We ran r²SCAN on VPd<sub>6</sub>Se<sub>2</sub>S<sub>6</sub> (No. 146) and found that its bulk modulus is 88 GPa. When Zr8C4N3 (C2/m) is calculated with r²SCAN, the bulk modulus is 221 GPa. When Al<sub>2</sub>Fe<sub>4</sub>O<sub>9</sub> (No. 165) is calculated with r²SCAN, the bulk modulus is 226 GPa. When Pm3TlN (Pm-3m) is calculated with r2SCAN+rVV10, the bulk modulus is 87 GPa. When HfFe (Cmcm) is calculated with r²SCAN, the bulk modulus is 126 GPa. We ran r2SCAN+rVV10 on BeCu<sub>2</sub>GeSe<sub>4</sub> (No. 82) and found that its bulk modulus is 75 GPa. When Al<sub>4</sub>CoFe<sub>3</sub> (No. 65) is calculated with r²SCAN, the bulk modulus is 146 GPa. We ran r²SCAN on ReTiSr<sub>2</sub>O<sub>6</sub> (No. 87) and found that its bulk modulus is 186 GPa. We ran r²SCAN on CrTiB<sub>2</sub> (No. 26) and found that its bulk modulus is 260 GPa. We ran PBEsol on Ta<sub>2</sub>Hf<sub>2</sub>Mg<sub>3</sub>O<sub>2</sub>N<sub>6</sub>H<sub>2</sub> (No. 166) and found that its bulk modulus is 121 GPa. We ran r²SCAN on SnLa<sub>3</sub>Te<sub>2</sub> (No. 164) and found that its bulk modulus is 51 GPa. We ran r²SCAN on Hg<sub>5</sub>Pd<sub>6</sub>Ni (No. 123) and found that its bulk modulus is 136 GPa. We ran r²SCAN on CrZn<sub>2</sub>CdN<sub>4</sub> (No. 82) and found that its bulk modulus is 156 GPa. We ran r²SCAN on Nb<sub>5</sub>HfC<sub>4</sub> (No. 12) and found that its bulk modulus is 234 GPa. We ran r2SCAN+U on MoSbO<sub>4</sub> (No. 9) and found that its bulk modulus is 73 GPa. We ran r²SCAN on Cr<sub>3</sub>TiB<sub>8</sub> (No. 160) and found that its bulk modulus is 248 GPa. We ran r2SCAN+rVV10 on BaCa4Te5 (I4/mmm) and found that its bulk modulus is 39 GPa. When KNiO2 (C2/m) is calculated with r2SCAN+U, the bulk modulus is 41 GPa. We ran r²SCAN on Fe<sub>2</sub>BaS<sub>4</sub> (No. 66) and found that its bulk modulus is 35 GPa. We ran r²SCAN on NbYO<sub>4</sub> (No. 141) and found that its bulk modulus is 136 GPa. When CoYSi<sub>2</sub> (No. 11) is calculated with r²SCAN, the bulk modulus is 133 GPa. We ran r²SCAN on Mn<sub>2</sub>TaB<sub>4</sub> (No. 71) and found that its bulk modulus is 263 GPa. We ran r2SCAN+U on FeMoO3 (P-1) and found that its bulk modulus is 153 GPa. We ran r²SCAN on VBO<sub>4</sub> (No. 141) and found that its bulk modulus is 280 GPa. When Mo<sub>3</sub>ScO<sub>6</sub> (No. 206) is calculated with r2SCAN+U, the bulk modulus is 181 GPa. When Ru<sub>2</sub>SrK<sub>2</sub>O<sub>7</sub> (No. 139) is calculated with r²SCAN, the bulk modulus is 103 GPa. When NbC (P63/mmc) (no spin) is calculated with r²SCAN, the bulk modulus is 312 GPa. Measurements on NbC (NaCl type, Fm-3m) find a bulk modulus of 311 GPa. We ran r²SCAN on ReN (No. 194) and found that its bulk modulus is 395 GPa. When TiZrO<sub>4</sub> (No. 29) is calculated with r²SCAN, the bulk modulus is 189 GPa. Experimentally, TiZrO4 (columbite-type (alpha-PbO2), disordered cations, Pbcn) has a bulk modulus of 144 GPa (ceramic, 300 K, high-pressure x-ray diffraction). When Cr<sub>2</sub>Cu<sub>3</sub>F<sub>17</sub> (No. 13) is calculated with r2SCAN+U+rVV10, the bulk modulus is 38 GPa. When Be<sub>7</sub>Pd<sub>8</sub> (No. 221) is calculated with r²SCAN, the bulk modulus is 181 GPa. When Co<sub>7</sub>Nd<sub>5</sub>BH<sub>9</sub> (No. 129) is calculated with r²SCAN, the bulk modulus is 93 GPa.